Computed values

1. Rb$_{2}$LuSi$_{4}$O$_{10}$F [P2$_{1}$/m]: r2SCAN mean linear thermal expansion coefficient at 300 K within the full quasi-harmonic approximation (r2SCAN) 10.4 ppm/°C, fraction of the positive contribution to thermal expansion canceled by modes with negative Grüneisen parameters at 300 K (r2SCAN) 0.0 %, absolute deviation of the average CLTE at 300 K from 17 × 10⁻⁶/K, calculated with r²SCAN 7.1 ppm/°C
2. WO$_{2}$I$_{2}$ [I4/mmm]: optB86b-vdW theoretical density 6.33 g cm⁻³, energy relative to competing phases -40 meV atom⁻¹, N(E$_{F}$) 0.21 per eV per atom [experiment: WO2I2 (phase not stated): density = 6.39 g/cm³]
3. α-BiB$_{3}$O$_{6}$: r2SCAN d$_{h}$ 25.7 pC/N, minimum principal strain per unit electric field along the polar axis -17.4 pC/N, maximum shear piezoelectric coefficient 48.3 pC/N, maximum thickness-shear electromechanical coupling coefficient k² 32.7 %
4. Li$_{2}$Zn$_{3}$H [P-3m1]: r2SCAN theoretical density 4.81 g cm⁻³, energy relative to competing phases 106 meV atom⁻¹, cohesive energy (E$_{coh}$) 1.81 eV atom⁻¹, N(E$_{F}$) 0.20 per eV per atom
5. Na$_{2}$PbSn [R3m]: r2SCAN+rVV10 formation energy per atom -0.2 eV atom⁻¹
6. LaTaTeO$_{6}$ [P321]: r2SCAN formation energy per atom -2.6 eV atom⁻¹
7. CsGeBr$_{2}$Cl [Cmcm]: an independent-particle absorption spectrum (r2SCAN+rVV10, shifted to HSE06's gap) birefringence at a wavelength of 589 nm 0.135, index of refraction at 589 nm 2.23, computed blueshift of the optical absorption onset from the electronic band gap 0.19 eV
8. Rb$_{2}$PdBr$_{4}$ [P4/mmm]: r2SCAN ε$_{∞}$ 2.94
9. AlPS4 [I-4]: optB86b-vdW theoretical density 2.34 g cm⁻³, energy relative to competing phases -4 meV atom⁻¹
10. LuSiS [P4/nmm]: r2SCAN cell volume per atom 19 Å^3/atom
11. ZrSiS [I4/mmm]: PBEsol logarithmic average phonon frequency ω$_{log}$ 27.0 meV, λ × mean-squared phonon energy 285 meV²
12. YNiSi$_{3}$ [Cmmm]: r2SCAN+rVV10 solar-weighted absorptance of a planar surface 47 %, negative of the ratio of the real to the imaginary part of the permittivity at 633 nm 0.00, optical reflectance for 633 nm light 51 %
13. Nb$_{5}$Ni$_{4}$P$_{4}$ [I4/m]: r2SCAN+rVV10 net transport spin polarization along the majority-spin direction 0.0 %, r.m.s. velocity on the Fermi surface 2.69 10⁵ m/s, smallest principal value of the plasma frequency tensor 2.32 eV, resistivity scaling figure of merit ρ$_{0}$ × λ 23.6 10⁻¹⁶ Ω m², ρλ along the best axis 21.0 10⁻¹⁶ Ω m², highest ρλ among the transport axes 25.1 10⁻¹⁶ Ω m²
14. GaGeTe [R-3m]: r2SCAN+rVV10 theoretical density 5.40 g cm⁻³, cohesive energy (E$_{coh}$) 3.48 eV atom⁻¹ [experiment: density = 5.46 g/cm³ (rhombohedral, calculated from lattice parameters, X-ray)]
15. rhombohedral BiI$_{3}$: r2SCAN, of the electrons alone optical birefringence 0.275, index of refraction 2.463 [experiment: size of the birefringence = 0.22 (single crystal, at 1200 nm, 295 K, uniaxial negative), refractive index = 3.13 (single crystal, at 1000 nm)]
16. AgHg$_{2}$Te$_{2}$I [Imm2]: HSE06 with spin-orbit coupling α$_{R}$ (VBM, HSE06) 0.54 eV Å, HSE06-calculated overall uniaxial share of spin polarisation at the conduction band edge 64 %, E$_{g}$^dir − E$_{g}$ (HSE06+SOC) 0.00 eV, HSE06 overall share of valence-band-edge spins along a single axis 98 %, ΔE$_{valley}$ (VBM, HSE06) 0.000 meV
17. SrAgO$_{2}$ [P3$_{1}$12]: r2SCAN theoretical density 5.47 g cm⁻³, cohesive energy (E$_{coh}$) 4.10 eV atom⁻¹, N(E$_{F}$) 0.213 per eV per atom
18. NaVO$_{3}$ [P2$_{1}$/m]: r2SCAN formation energy per atom -2.5 eV atom⁻¹ [experiment: NaVO3 (monoclinic, C2/c): formation enthalpy = -1147 kJ/mol, or -2.378 eV/atom (298 K)]
19. Tl$_{3}$In$_{2}$Cl$_{7}$ [P-1]: HSE06 computed minimum direct energy gap 3.04 eV
20. Li$_{2}$Sn [I4/mmm]: r2SCAN magnetic moment per atom 0.0 μ_B/atom
21. Bi$_{2}$SiO$_{5}$ [Cmcm]: r2SCAN formation energy per atom -2.0 eV atom⁻¹
22. Sc$_{4}$Pd$_{3}$Pt [Im-3m], wavelength: 633, thickness: 10: PBEsol, for the best-conducting or the mean polarisation (remark: above a zero of ε1 at 2.41 eV that is too damped to count) lowest plasmon resonance energy (max-conductivity or avg. polarization) 10.69 eV
23. LuY$_{2}$BeB$_{5}$ [Amm2]: r2SCAN, from the optical spectrum free-carrier plasma energy 4.41 eV
24. ScMoZn4 [F-43m]: r2SCAN formation energy per atom -0.2 eV atom⁻¹